Benchmark for PrTl3 (Pm-3m)

Volume. Calculations give 27.96 Å³/atom with r2SCAN. Experiment gives 26.83 Å³/atom (diffraction).

Formation energy. Calculations give -0.403 eV/atom with r2SCAN. Measurements give -43.77 kcal/mol, or -0.4745 eV/atom (formation enthalpy, AuCu3 type, 298 K, DTA).